ordered W₀.₅Mo₀.₅SeS [P6̄m2, no. 187] by HSE06+D3 -> volume 17.8 Å³/atom
SiTe2 [Fdd2] by r2SCAN meta-GGA -> volume 37.0 Å³/atom
ordered TaW₀.₅Mo₁.₅ [P4mm, no. 99] by r2SCAN meta-GGA -> volume 16.3 Å³/atom
Cs3Lu2Ge3TaTeO16 [Cm] by r2SCANh -> volume 21.3 Å³/atom
C₉Hf₁₄Zr₂ [R3̄m, no. 166] by r2SCAN meta-GGA -> volume 15.9 Å³/atom
GaPr₆Y [P4/mmm, no. 123] by r2SCAN meta-GGA -> volume 34.1 Å³/atom
AgAuHg [Ama2] by r2SCAN+rVV10 -> volume 18.3 Å³/atom
ordered GaAs₀.₇₅P₀.₂₅ [P4̄3m, no. 215] by HSE06 hybrid DFT -> volume 22.3 Å³/atom
GeRu₄SnTaY [P4/mmm, no. 123] by r2SCAN meta-GGA -> volume 16.1 Å³/atom
C₆Ta₅Ti [C2/m, no. 12] by r2SCAN meta-GGA -> volume 11.0 Å³/atom
AlSnSr [P3m1, no. 156] by DFT-LDA -> volume 27.2 Å³/atom
OSn [Pmn2₁, no. 31] by r2SCAN+rVV10 -> volume 19.0 Å³/atom; vs measured: OSn (P4/nmm): volume 17.46 Å³/atom (diffraction)
Cl₆HfPb [C2, no. 5] by r2SCAN+rVV10 -> volume 29.9 Å³/atom
As₁₁Si₃ [Pm, no. 6] by r2SCAN+rVV10 -> volume 23.6 Å³/atom
AlBe₂F₇ [C2, no. 5] by r2SCAN meta-GGA -> volume 10.4 Å³/atom
CaCoH3 [Pm-3m] by r2SCAN meta-GGA -> volume 8.8 Å³/atom
AgAs₂Na [Pna2₁, no. 33] by r2SCAN meta-GGA -> volume 22.5 Å³/atom
LuZn3Hf3F21 [C2/c] by PBE0 -> volume 17.1 Å³/atom
F₃Nb₂O₃ [C2/c, no. 15] by r2SCAN+rVV10 -> volume 15.5 Å³/atom
LiNb₂Zn [P4/nmm, no. 129] by GGA-PBEsol -> volume 16.6 Å³/atom
Cs2CuSbSe4 [Fddd] by r2SCAN meta-GGA -> volume 35.1 Å³/atom
InTaO2F4 [P21/c] by HSE06 hybrid DFT -> volume 15.0 Å³/atom
B₄Mg₃Si [P6̄m2, no. 187] by r2SCAN meta-GGA -> volume 11.6 Å³/atom
AuGa [Pnma, no. 62] by GGA-PBEsol -> volume 17.4 Å³/atom; vs measured: volume 17.14 Å³/atom (diffraction)
Fe₃Pt [Fm3̄m, no. 225] by r2SCAN meta-GGA -> volume 13.0 Å³/atom; vs measured: Fe3Pt (Pm-3m): volume 14.49 Å³/atom (diffraction)
PoSn₅Te₄ [I4mm, no. 107] by r2SCAN+rVV10 -> volume 32.4 Å³/atom
Hf₃N₆NbZr₂ [C2/m, no. 12] by r2SCAN meta-GGA -> volume 11.6 Å³/atom
InLa₃Po₆ [Cmc2₁, no. 36] by r2SCAN meta-GGA -> volume 40.0 Å³/atom
IPd₆Rb₇Se₁₂ [R3m, no. 160] by HSE06 hybrid DFT -> volume 29.9 Å³/atom
ordered CdSn₀.₅Ge₀.₅O₃ [R3, no. 146] by HSE06 hybrid DFT -> volume 12.1 Å³/atom
CdI2-type CoO₂ by r2SCAN+U+rVV10 -> volume 9.8 Å³/atom; vs measured: CoO2 (Cm): volume 10.12 Å³/atom (diffraction)
ordered Ge₀.₁₂₅Si₀.₈₇₅O₂ [Cmmm, no. 65] by HSE06 hybrid DFT -> volume 7.9 Å³/atom